{"formula": "β-InSe", "sg": "P6_3/mmc, No. 194", "case": "Fe-for-In substitution, substitution level 1/16", "xc": "HSE06+D3(BJ)", "calculated largest eigenvalue gap in the neighborhood of the Fermi level [eV]": 0.685, "calculated occupied-unoccupied gap [eV]": 0.685, "cell spin magnetic moment [Bohr magnetons]": 5, "largest atomic spin magnetic moment [Bohr magnetons]": 3.758, "observed": "InSe (P63/mmc): band gap 1.34 eV (as the energy of the lowest free exciton, at 17 K, by optical absorption, on a single crystal)"}